DFT results

crystal; symmetry; system; method; remark; result; experiment
rock salt SrS; No. 225; -; DFT-PBE; -; bulk modulus 48 GPa; bulk modulus 58 GPa (powder)
PdSnSb2; R3m; +2.25% shear strain between [11-20] and [1-100]; PET-MAD-S 1.6 (machine-learned potential); -; "energy relative to the unstrained cell 0.458 meV/atom; shear stress 0.229 GPa"; -
InF3; No. 167; -; DFT-PBE; without LO-TO splitting; top optical phonon 569 cm-1; -
ZnMnNiO4; No. 95; -; PBE+U; -; "lattice constant a 6.058 Å; lattice constant c 8.192 Å"; -